We ran HSE on Sc2ZrO5 in Pnma, no. 62 and found that its calculated energy band gap is 4.93 eV.

When BaGa2As2 in P2/m, no. 10 is calculated with r2SCAN+rVV10, the mean atomic volume is 25.6 Å³/atom. Experiment gives BaGa2As2 (P21/c) a volume of 25.62 Å³/atom (200 K, diffraction).

We ran DD-r2SCANH on α-aluminum(III) oxide and found that its DD-r²SCANH Eg(min. direct) − Eg(fundamental) is 0.00 eV.

When CsMn4Cl9 in I41/a is calculated with r2SCAN+U+rVV10, the total magnetic moment per atom is 0.00 μB per atom.

We ran r²SCAN on the (100) facet of Ba4ZnO in Cmcm, no. 63 and found that its surface energy σ is 0.29 J/m^2.

We ran r2SCAN+rVV10 on the (0001) surface of Bi2Sn2S5 in P-3m1 and found that its surface energy σ is 0.14 J/m^2.

When interstitial P in Ta2V3C4 in C2/m is calculated with r²SCAN (remark: with one C atom pushed out of its site), the excess volume of the cell with one added P atom over the pristine cell is 14.9 Å³.

When Pa15SbN16 in Im-3m, no. 229 is calculated with r²SCAN, the E_form is -1.61 eV/atom.